Q: What does r²SCAN give for zinc-blende SiGe (+0.75% axial strain in the [110] direction) (remark: without LO-TO splitting)?
A: The highest phonon wavenumber at q = 0 (without LO–TO splitting) is 416 1/cm.
In the lab, Si0.5Ge0.5 (diamond-type random alloy, Fd-3m) shows a highest zone-centre phonon of 490 cm⁻¹ (film, 300 K, Raman scattering).

Task: estimate the PET-OMAD-S (machine-learned potential) result for La4Ti3O12 in R-3 (+1.5% biaxial strain in the (0001) plane) (remark: doubtful: the cells may differ in a second way, such as a distortion that only some of them made, so their differences needn't come from the stated change).
Answer: elastic strain energy 31.40 meV per atom and mean in-plane stress σ_∥ (positive = tensile) 0.612 GPa

Q: What does LDA give for AuSnSb in P3m1 (external pressure of 1.5 GPa)?
A: The DOS within ~0.2 eV of E_F is 0.418 states/eV per atom and the mean Fermi speed is 11.60 10⁵ m/s.

Q: What does r²SCAN give for B7N4P3 in I-4m2?
A: The E_f is -0.51 eV per atom.

Task: estimate the SevenNet-0 (machine-learned potential) result for PbLaZnNbO6 in R3.
Answer: E_f -2.32 eV per atom

Task: estimate the PBEsol result for KBaP in F-43m (remark: doubtful).
Answer: hole effective mass m_h* harmonically averaged over directions 1.200 m0

Q: What does LDA give for YCu4Ga in Cmmm?
A: The E_f is -0.32 eV per atom.

Q: What does r2SCAN+D4 give for lautite (CuAsS)?
A: The DOS within ~0.4 eV of E_F is 0.071 states/eV per atom.

Task: estimate the PBEsol result for BiSbO4 in Cmc21.
Answer: total (electronic + ionic) dielectric constant 53.4
In experiments on BiSbO4 (C2/c), the static permittivity is 20.1 (powder, dielectric measurement at 1 MHz).

Q: What does r²SCAN give for LaTaO4 in I41/a?
A: The total (electronic + ionic) dielectric constant is 15.7.
When LaTaO4 (monoclinic P21/c) is measured, the static permittivity is 21.2 (ceramic, 300 K, infrared reflectivity fit).

Task: estimate the HSE06 result for CaYTiPt2 in I-4m2.
Answer: average volume per atom 22.9 Å³/atom

Task: estimate the HSE06 result for In5Ga2P5As2 in R3m (+1.5% isotropic strain within the (0001) plane) (remark: without LO-TO splitting).
Answer: highest phonon wavenumber at q = 0 (without LO–TO splitting) 367 1/cm

Task: estimate the r²SCAN result for Zr2MoC2N in P-3m1.
Answer: ρλ along the c-axis 32.40 10⁻¹⁶ Ω m²

Q: What does r²SCAN give for In5AsSb4 in R3m?
A: The average volume per atom is 33.9 Å³/atom.

Q: What does r²SCAN give for Cs3La2ScS6 in Cm?
A: The total (electronic + ionic) dielectric constant is 13.7.

Q: What does r²SCAN give for K2GeH6 in P-3m1 (keeping the K2SiH6 lattice)?
A: The mean nearest-neighbour (NN) spacing is 1.904 Å and the ⟨d_NN⟩ (Ge site, 6-fold coordination) is 1.681 Å.

Task: estimate the SCAN result for CaYNO in P4/mmm.
Answer: average volume per atom 14.3 Å³/atom

Task: estimate the HISS result for Ti3MoSi2 in P-3m1.
Answer: calculated band gap 0.00 eV

Q: What does DD-RSH-CAM give for Cs2ScGaTe4 in C2?
A: The calculated band gap is 3.37 eV.

Task: estimate the r2SCAN+rVV10 result for Y2Mn2CoCuGe4 in C222.
Answer: magnetization M 0.82 μB per atom

Task: estimate the r2SCAN+rVV10 result for CaFe2Al3 in P4/mmm (keeping the CaRu2Al3 lattice).
Answer: calculated band gap 0.00 eV

Q: What does LDA give for C5Ge2Si3 in Imm2?
A: The E_f is 0.69 eV per atom.

Q: What does r²SCAN give for alpha-B in R-3m (+1.5% uniaxial strain along [11-20])?
A: The calculated band gap is 1.63 eV.
When unstrained B (β, R-3m) is measured, the band gap is 1.53 eV (direct).

Q: What does PBEsol give for GdTeSe2O in P4/nmm (+1.2% [100]/[001] shear strain) (remark: without LO-TO splitting)?
A: The highest phonon wavenumber at q = 0 (without LO–TO splitting) is 442 1/cm.